DFT results

CdSe in Fm-3m (-1.5% uniaxial strain along [001]) was studied in MACE-MPA-0 (machine-learned potential), where its volume equals 24 Å³/atom. In the lab, unstrained CdSe (P63mc) shows a volume of 28.05 Å³/atom (diffraction).

Sc2NiGa in P4/mmm was studied in DFT-PBEsol, where its density of states within about 0.2 eV of the Fermi level equals 0.603 states/eV per atom, its mean Fermi velocity equals 3.718 10⁵ m/s, its Poisson's ratio (Hill average) equals 0.304, its longitudinal speed of sound in a polycrystal equals 5.445 km/s, its transverse speed of sound in a polycrystal equals 2.887 km/s and its elastic Debye temperature equals 375.4 K.